According to DFT (r2SCAN), vacancy-ordered double perovskite cesium tellurium bromide (Fm-3m) has a lattice constant a of 11.06 Å, a density of 4.284 g/cm³ and a mean distance to the nearest neighbour of 2.986 Å. Experiment gives it a = 10.916 Å (single crystal, 293 K, single-crystal X-ray diffraction).
At the DFT (r2SCAN) level, monoclinic Cd<sub>2</sub>GeRh<sub>2</sub> (C2/m) shows a lattice constant a of 9.113 Å, a lattice constant b of 5.695 Å, a lattice constant c of 3.711 Å, a density of 9.501 g/cm³, a mean distance to the nearest neighbour of 2.562 Å and a mean distance from Cd to its 6 nearest neighbours of 2.866 Å.
At the DFT (r2SCAN) level, monoclinic ordered Cs<sub>1.25</sub>K<sub>0.75</sub>S<sub>0.5</sub>Se<sub>0.5</sub> (Cm) shows a lattice constant a of 18.88 Å, a lattice constant b of 5.709 Å, a lattice constant c of 9.858 Å, a density of 3.185 g/cm³, a mean distance to the nearest neighbour of 3.409 Å and a β of the conventional cell of 99.97 °.
At the DFT (r2SCAN) level, tetragonal AlSc<sub>2</sub>Zn (P4/mmm) shows a lattice constant a of 3.333 Å, a lattice constant c of 6.789 Å, a density of 4.013 g/cm³, a mean distance to the nearest neighbour of 2.888 Å, a shortest distance from Zn to its first shell of neighbours of 2.872 Å and a longest distance from Zn to its first shell of neighbours of 2.872 Å.
At the r2SCAN+rVV10 level, hexagonal PbSSeZn (P6<sub>3</sub>mc) (at 1 GPa) shows a lattice constant a of 3.884 Å, a lattice constant c of 15.08 Å, a density of 6.466 g/cm³, a mean distance to the nearest neighbour of 2.496 Å, a shortest distance from S to its first shell of neighbours of 2.348 Å and a longest distance from S to its first shell of neighbours of 2.348 Å.
At the DFT (r2SCAN) level, palmierite-type Ba<sub>3</sub>Nb<sub>2</sub>O<sub>8</sub> (R-3m) ((0001) in-plane biaxial strain of -0.8%) shows a lattice constant a of 6.013 Å, a lattice constant c of 21.48 Å, a density of 5.375 g/cm³, a mean distance to the nearest neighbour of 2.030 Å, a shortest distance from Nb to its first shell of neighbours of 1.839 Å and a longest distance from Nb to its first shell of neighbours of 1.850 Å. Experimentally, unstrained Ba3Nb2O8 (R-3m) has a = 6.048, c = 21.289 Å (diffraction).
According to DFT (r2SCAN), orthorhombic Sb<sub>2</sub>Sc<sub>3</sub>Te (Immm) has a lattice constant a of 4.160 Å, a lattice constant b of 5.878 Å, a lattice constant c of 12.50 Å, a density of 5.499 g/cm³, a mean distance to the nearest neighbour of 2.910 Å and a mean distance from Sb to its 6 nearest neighbours of 2.922 Å.
At the hybrid DFT (HSE06) level, trigonal BiBr<sub>6</sub>CsMg (P312) shows a lattice constant a of 7.232 Å, a lattice constant c of 8.170 Å, a density of 3.794 g/cm³ and a mean distance to the nearest neighbour of 2.824 Å.
According to HSE06+D3, trigonal hafnium molybdate (P-3m1) ((0001) in-plane biaxial strain of -3.6%) has a lattice constant a of 5.615 Å, a lattice constant c of 6.512 Å, a density of 4.654 g/cm³, a mean distance to the nearest neighbour of 1.763 Å, a shortest distance from Mo to its first shell of neighbours of 1.694 Å and a longest distance from Mo to its first shell of neighbours of 1.764 Å.
According to r2SCAN+D3(BJ), triclinic AsF<sub>6</sub>O<sub>2</sub>P (P-1) has a lattice constant a of 5.413 Å, a lattice constant b of 6.956 Å, a lattice constant c of 7.086 Å, a density of 3.260 g/cm³, a mean distance to the nearest neighbour of 1.609 Å and a shortest distance from F to its first shell of neighbours of 1.511 Å.
According to DFT (r2SCAN), hexagonal Cu<sub>6</sub>GePd (P-6m2) has a lattice constant a of 5.203 Å, a lattice constant c of 4.216 Å, a density of 9.412 g/cm³ and a mean distance to the nearest neighbour of 2.566 Å.
According to DFT (r2SCAN), monoclinic C<sub>2</sub>CsO<sub>2</sub> (C2/m) has a lattice constant a of 11.12 Å, a lattice constant b of 7.018 Å, a lattice constant c of 4.835 Å, a density of 3.328 g/cm³, a mean distance to the nearest neighbour of 1.611 Å and a β of the conventional cell of 92.26 °. In the lab, it shows a = 11.177, b = 7.045, c = 4.742 Å (295 K, X-ray powder diffraction, on the paper's own axes).